DFT results

Hf3InN (space group Pm-3m) by HSE06 => volume 17.7 Å³ per atom
ScAgSn (space group P-6m2) by MACE-MPA-0 (machine-learned potential) => volume 21.4 Å³ per atom [experiment: ScAgSn (P-62m): volume = 20.94 Å³/atom (293 K, diffraction)]
V3Mo5 (space group P4/mmm), at a pressure of 4 GPa by r2SCAN => volume 14.4 Å³ per atom
B19 VPt, [001] axis strained uniaxially by +3% by LAK => volume 14.6 Å³ per atom [experiment: unstrained VPt (P4/mmm): volume = 14.08 Å³/atom (diffraction)]
Y2Se3 (diyttrium triselenide) (space group R-3c) by r2SCAN => volume 28.9 Å³ per atom
Mg2Rh (space group I4/mcm) by TPSS => volume 18.5 Å³ per atom
BaFeRhP2 (space group I-4m2) by r²SCAN+rVV10 => volume 18.7 Å³ per atom
BaMgAl (space group I4/mmm), [110] axis strained uniaxially by +2% by AM05 => volume 31.4 Å³ per atom
La2SeS3 (space group Imm2) by PBEsol => volume 26.0 Å³ per atom
Pt2Cu3 (space group R-3m) by HSE06 => volume 13.4 Å³ per atom
TiZrPtSe6 (space group P312) by optB88-vdW => volume 24.3 Å³ per atom
GaAl2BP4 (space group R3m) by PET-OMat-S (machine-learned potential) => volume 18.6 Å³ per atom
ordered Ti0.5Hf0.5 (space group P4/mmm) by MACE-MPA-0 (machine-learned potential) => volume 20.0 Å³ per atom
CoTlSi (space group P21/m) by mBEEF => volume 16.1 Å³ per atom
In2AlNAs2 (space group P3m1) by SG4 => volume 21.8 Å³ per atom
In4SSe (space group C2/m), -1% biaxial strain in the (001) plane by r2SCAN => volume 26.4 Å³ per atom
HfNi2Si2 (space group I4/mmm), [001] axis strained uniaxially by +2% by r2SCAN => volume 13.4 Å³ per atom
beta-TaNO (space group P21/c) by optB86b-vdW => volume 10.8 Å³ per atom [experiment: volume = 10.76 Å³/atom (diffraction)]
Sr4GeS5 (space group I4), at a pressure of 2 GPa by HSE06 => volume 25.5 Å³ per atom
Li2TlI3 (space group P-4m2), at a pressure of 4 GPa by PET-MAD-S 1.6 (machine-learned potential) => volume 29.1 Å³ per atom
CoNi3Cu2Sn2 (space group Fmmm), at a pressure of 3 GPa by WC => volume 12.6 Å³ per atom
AgCuHgSnS4 (space group I-4), +0.5% biaxial strain in the (100) plane by MACE-MPA-0 (machine-learned potential) => volume 23.7 Å³ per atom
Ni2MnCu (space group C2/c) by PBEsol (remark: not the ground state) => volume 11.2 Å³ per atom
Cd2SSe (space group P-4m2), +1.5% biaxial strain in the (110) plane by r2SCAN => volume 27.3 Å³ per atom